First-principles data

compound  symmetry  system  measured  functional  remark  result
MgZn5O6 (magnesium zinc oxide)  P-4m2  uniaxial strain ∥ [100]: -1.5%  -  rigid-ion Morse (force field)  -  volume 11.7 Å³ per atom
LaPb2NbO6 (lanthanum lead niobium oxide)  P4/mmm  -  -  SevenNet-0 (machine-learned potential)  without LO-TO splitting  highest zone-center phonon 765 cm⁻¹
2H-ZnSe  -  -  volume 22.39 Å³/atom (diffraction)  Stillinger-Weber (force field)  -  volume 22.8 Å³ per atom
Y2MnFePb2  P-4m2  -  -  PBEsol  -  density 8.641 g/cm³; mean distance to the nearest neighbour 2.889 Å; lattice constant a 4.325 Å; lattice constant c 7.224 Å; mean distance from the Fe site to its 12 nearest neighbours 2.989 Å
Y-Pt-Sn compound YPtSn  F-43m  -  -  PBEsol  -  density of states within about 0.2 eV of the Fermi level 1.077 states/eV per atom; mean Fermi velocity 2.910 10⁵ m/s; shear modulus (Hill average) 35.22 GPa; Young's modulus (Hill average) 94.97 GPa; elastic constant C11 166.4 GPa; elastic constant C12 73.10 GPa
BaGe6N8  Imm2  -  -  r2SCAN  -  hole mass (harmonic mean over directions) 1.296 m_e
wurtzite ZnO  P63mc  -  hole mass 0.59 m_e (overall value)  PBEsol  -  hole mass (harmonic mean over directions) 0.409 m_e
AlSb (aluminum antimonide)  -  -  band gap 1.6 eV  HSE06  doubtful: the k-points may have missed a band edge, or a crossing of bands  calculated band gap 1.76 eV
Pt-Au compound PtAu  P-6m2  uniaxial strain ∥ [0001]: -1%  -  r2SCAN  -  lattice constant a 2.812 Å; lattice constant c 4.781 Å; density 19.89 g/cm³; mean distance to the nearest neighbour 2.812 Å; shortest distance from Au to its first shell of neighbours 2.812 Å; longest distance from Au to its first shell of neighbours 2.889 Å
Ga3AlO6 (gallium aluminum oxide)  Cm  uniaxial strain ∥ [001]: +1.5%  -  GFN1-xTB (tight binding)  -  volume 11.1 Å³ per atom
Li2CdZnP2 (lithium cadmium zinc phosphide)  R3m  -  -  PBEsol  -  lowest optical phonon at the zone centre (negative if imaginary) 77.86 cm⁻¹
InGaAlSb3 (indium gallium aluminum antimonide)  P3m1  uniaxial strain ∥ [11-20]: +3.6%  -  PBEsol  without LO-TO splitting  highest zone-center phonon 308 cm⁻¹
macedonite (PbTiO3)  -  +1% biaxial strain parallel to (001)  -  LDA  -  calculated band gap 1.54 eV
CuH (copper hydride)  P6_3mc  -1% biaxial strain parallel to (10-10)  -  PBEsol  -  calculated band gap 0.60 eV
rutile NiF2  P4_2/mnm  +1.6% biaxial strain parallel to (001)  unstrained NiF2 (P42/mnm): band gap 9.0 eV  r2SCAN  doubtful  calculated smallest direct gap 2.992 eV
TlSe-type InGaSe2  I4/mcm  -  -  LDA  -  formation energy -0.47 eV per atom
Fe-Co-Ni compound Fe2Co3Ni3  P-4m2  -  -  PBEsol  -  formation energy -0.04 eV per atom
NbHfSe2Te2  P-6m2  at 3 GPa  -  r2SCAN  -  density of states within about 0.2 eV of the Fermi level 0.604 states/eV per atom
LuTaO4  P-4m2  -  LuTaO4 (P2/c): volume 11.92 Å³/atom (diffraction)  PBEsol  -  volume 11.0 Å³ per atom
Ti-Zn-Sn compound Ti6ZnSn  P-6m2  +1% biaxial strain parallel to (11-20)  -  PBE  -  volume 17.4 Å³ per atom
B2 RuZr  Pm-3m  -  -  PBEsol  -  density of states within about 0.2 eV of the Fermi level 0.298 states/eV per atom; mean Fermi velocity 6.332 10⁵ m/s
Ge2SSe  -  2D slab, biaxial in-plane strain ε = -1%  -  PET-MAD-S 1.6 (machine-learned potential)  doubtful: it relaxed to a cell whose proportions differ from the given one's by over 8%  lowest optical phonon at the zone centre (negative if imaginary) 43.38 cm⁻¹
In4NP3  R3m  uniaxial strain ∥ [1-100]: -3%  -  MACE-MPA-0+D3(BJ) (machine-learned potential)  -  energy relative to the unstrained cell 5.344 meV/atom; uniaxial stress, positive in tension -2.443 GPa
zinc-blende CdS  F-43m  -  band gap 2.4 eV (sphalerite)  GW (G0W0@PBEsol)  -  calculated band gap 1.87 eV